BaNiMo₂O₈ (space group R-3) | r2SCAN+U | other spins edge below the valence band top 0.33 eV | other spins edge above the conduction band bottom 0.21 eV
γ′-WCo₃ | r2SCAN meta-GGA | volume 11.3 Å³ per atom; vs lab value: WCo3 (P63/mmc): volume = 11.69 Å³/atom (diffraction)
CrRh₃ (space group P6₃/mmc) | r2SCAN meta-GGA | states at the Fermi level 1.03 per eV per atom
Nb₃NiRu₂ (space group Cmmm) | r2SCAN meta-GGA | volume 15.3 Å³ per atom
Lu₄NiGa₁₂ (space group Im-3m) | r2SCAN meta-GGA | reflectance (450 nm) 65 % | reflectance (550 nm) 65 % | reflectance (633 nm) 64 % | reflectance (650 nm) 64 %
HfCoIn5 (space group P4/mmm) | r2SCAN meta-GGA | states at Fermi level with spin-orbit coupling 0.41 per eV per atom
Ca₃SeO₆ (space group R-3) | r2SCAN meta-GGA | field gradient Vzz (Ca) -1.70 ×10²¹ V/m² | field gradient's asymmetry (Ca) 0.97 | quadrupole coupling size (Ca) 1.68 MHz | highest NQR line (Ca) 0.324 MHz
C₁₂H₈Br₂N₄Ni (space group Fdd2) | r2SCAN+rVV10 | site moments (Ni) 1.54 μB | site moments (Br) 0.12 μB
Zr₇Ir₃ (space group P6₃mc) | r2SCAN meta-GGA | volume 21.2 Å³ per atom
ZrNiPtZn (space group I-4m2) | r2SCAN meta-GGA | elastic constant (C11) 178 GPa | elastic constant (C12) 147 GPa | elastic constant (C13) 163 GPa | elastic constant (C33) 237 GPa | elastic constant (C44) 71.9 GPa | elastic constant (C66) 76.5 GPa
RbLiPbO₃ (space group P2₁/m) | r2SCAN meta-GGA | energy above hull 0.0 meV/atom | cohesive energy 3.75 eV/atom | density 6.04 g/cm³ | formation energy with spin-orbit coupling -1.433 eV/atom
MnSn2Se3 (space group Pnma) | r2SCAN+rVV10 shifted to the HSE06 gap | calculated onset above band gap 0.36 eV | onset of direct absorption at 10 per μm 1.88 eV | direct absorption at 589 nm 18 per μm | efficiency of an ideal solar cell 0.5 μm thick by direct absorption 21.5 %
rutile-type vanadium(II) fluoride | r2SCAN+U | mean spins with what they induce (V) 3 μB
CeNiNpO₆ (space group P-31c) | r2SCAN+U | site moments (Ce) 0.06 μB | site moments (Ni) 1.67 μB | site moments (Np) -1.03 μB | site moments (O) 0.08 μB
Nb₄PtC₂ (space group Cmcm) | r2SCAN meta-GGA | states at the Fermi level 0.43 per eV per atom
La₃RuAl₃Si₂ (space group P-62m) | r2SCAN meta-GGA | permittivity at 633 nm (ε1) 12 | permittivity at 633 nm (ε2) 22